rMGGAC run on L12 PtCu3 (remark: doubtful: the run may have ended in a false, metastable or unconverged electronic or spin state) finished: electronic DOS in a window of about ±0.2 eV centered on the Fermi energy = 0.444 states/eV per atom, average electron speed at the Fermi level = 6.020 10⁵ m/s
PET-MAD-S 1.6 (machine-learned potential) run on anatase (titania), +0.5% uniaxial strain along [110] finished: strain energy = 0.146 meV/atom, uniaxial stress σ (positive in tension) = 0.826 GPa
rVV10 run on hexagonal TiTe2 (titanium ditelluride) (space group P6_3mc) finished: electronic DOS in a window of about ±0.2 eV centered on the Fermi energy = 0.533 states/eV per atom
DFT (LDA) run on monoclinic MnCo3Ga2 (space group P2/m) finished: net spin moment = 0.72 μ_B/atom
DFT (r2SCAN) run on orthorhombic ZnV2O6 (zinc metavanadate) (space group Amm2), -1% biaxial strain in the (001) plane finished: lowest optical phonon frequency at Γ (imaginary shown as negative) = 45.88 cm-1, ε_∞ (isotropic average) = 3.812, n_∞ (orientational average) = 1.952
DFT-PBEsol run on In2GaAlP4 (space group P3m1) (remark: without LO-TO splitting) finished: top zone-centre optical mode = 427 cm-1
rigid-ion Morse (force field) run on tetragonal ordered Mg0.75Zn0.25O (space group P4/mmm), -1.5% uniaxial strain along [100] finished: strain energy = 1.791 meV/atom, uniaxial stress σ (positive in tension) = -4.117 GPa
DFT (r2SCAN) run on orthorhombic CaAuC2 (space group Amm2) finished: electronic DOS in a window of about ±0.2 eV centered on the Fermi energy = 0.256 states/eV per atom, average electron speed at the Fermi level = 5.271 10⁵ m/s, Drude ħω_p (rms average over x, y and z) = 3.733 eV, ρ_0λ averaged over transport directions = 20.34 10⁻¹⁶ Ω m²
DFT (r2SCAN) run on rhombohedral BaCuInSn (space group R3m) finished: basal-plane resistivity due to electron-phonon scattering at 300 K = 30.74 micro-ohm cm, phonon-limited resistivity along the c axis at 300 K = 107.1 micro-ohm cm, e-ph coupling constant = 0.351, electronic mean free path ℓ at 300 K = 9.074 nm
hybrid DFT (HSE06) run on B27 titanium monosilicide, +2.25% shear strain between [100] and [010] finished: electronic DOS in a window of about ±0.2 eV centered on the Fermi energy = 0.180 states/eV per atom, strain energy = 3.683 meV/atom, stress in shear = 3.604 GPa
DFT-PBEsol run on tetragonal ZrTi2B2 (space group I4/mmm) finished: in-plane ρ_0 × λ (⊥ c) = 8.221 10⁻¹⁶ Ω m², out-of-plane (c-axis) ρλ product = 8.354 10⁻¹⁶ Ω m², Poisson's ratio (Voigt–Reuss–Hill average) = 0.267, polycrystalline P-wave velocity = 7.409 km/s, speed of sound (shear waves, polycrystal) = 4.176 km/s, Debye temperature from elastic constants = 595.7 K
PET-MAD-S 1.6 (machine-learned potential) run on KNaSn2Bi2 (space group P4mm) finished: G_VRH = 2.48 GPa, VRH-averaged elastic modulus E = 7.12 GPa, c11 = 26.43 GPa, c12 = 22.32 GPa, c13 = 10.39 GPa, c33 = 24.57 GPa
TASK run on trigonal CdBe5S4Te2 (space group P3m1) finished: conduction-band effective mass = 0.65 mₑ
hybrid DFT (HSE06) run on Sr2NiCu (space group R3m) finished: lowest optical phonon frequency at Γ (imaginary shown as negative) = 71.86 cm-1
MS-PBEl run on SrMgCdSn2 (space group F222) finished: atomic volume = 28.4 A^3/atom
DFT (r2SCAN) run on tetragonal LaAu2Sn2 (space group I4/mmm) finished: D_calc = 10.38 g/cm^3, mean NN distance = 2.908 angstrom, cell length a = 4.707 angstrom, c = 11.12 angstrom, average Sn-site bond length (5 nearest neighbors) = 2.743 angstrom
DFT (r2SCAN) run on tetragonal FePt2Hg (space group P4/mmm) finished: atomic volume = 15.9 A^3/atom
optB88-vdW run on monoclinic K2CaPbO4 (space group P2/m) finished: atomic volume = 16.2 A^3/atom
AM05 run on Ba2Sr2ZnAu (space group P-4m2) finished: electronic DOS in a window of about ±0.4 eV centered on the Fermi energy = 1.179 states/eV per atom
r²SCAN+D3(BJ) run on 1T-titanium diselenide, +1.2% uniaxial strain along [11-20] finished: atomic volume = 21.9 A^3/atom; vs experiment: unstrained TiSe2 (P-3m1): volume = 21.80 Å³/atom (diffraction)
r²SCAN+D3(BJ)-ATM run on Ga7NAs6 (space group R3) finished: atomic volume = 20.4 A^3/atom
DFT-PBEsol run on triclinic NiWO4 (nickel(II) tungstate) (space group P-1) (remark: not the ground state; doubtful: it relaxed to a cell whose proportions differ from the given one's by over 8%) finished: atomic volume = 10.4 A^3/atom; vs experiment: NiWO4 (P2/c): volume = 10.65 Å³/atom (diffraction)
DFT (r2SCAN) run on orthorhombic ordered Hf0.5Ti0.5GeO4 (space group Cmmm) finished: calculated band gap = 1.93 eV
SCAN run on cubic HfVF6 (space group Fm-3m) finished: maximum spin magnetic moment on a single atom = 2.681 Bohr magnetons
DFT (r2SCAN) run on monoclinic Na2LaBiTe2S2 (space group P2/m) (remark: doubtful: the cell and its end members may not have kept one structure) finished: mixing energy relative to Na2LaBiTe4 and Na2LaBiS4 in the P2/m structure = 31.70 meV/atom
CAM-B3LYP+SOC run on tetragonal KAg2PSe4 (space group I-42m), on the lattice of KAg2PS4 finished: calculated smallest valence-to-conduction band gap at the same k-point = 4.934 eV
hybrid DFT (HSE06) run on SnHfF6 (space group Fm-3m) finished: atomic volume = 21.4 A^3/atom
DFT (r2SCAN) run on CsInI2 (space group C2/c) finished: atomic volume = 52.0 A^3/atom
PET-OMAD-S (machine-learned potential) run on MgCd4SSe4 (space group R3m) finished: lowest optical phonon frequency at Γ (imaginary shown as negative) = 23.36 cm-1
DFT (r2SCAN) run on rhombohedral Ti3N2 (space group R-3c) finished: basal-plane resistivity due to electron-phonon scattering at 300 K = 51.12 micro-ohm cm, phonon-limited resistivity along the c axis at 300 K = 34.72 micro-ohm cm, e-ph coupling constant = 0.366, electronic mean free path ℓ at 300 K = 4.915 nm
DFT-PBEsol run on epsilon-dititanium nitride (space group P4_2/mnm) finished: electronic DOS in a window of about ±0.2 eV centered on the Fermi energy = 0.483 states/eV per atom
PET-MAD-S 1.6 (machine-learned potential) run on trigonal MgLaAg2Zn2 (space group P-3m1) finished: formation energy from the elements = -0.29 eV per atom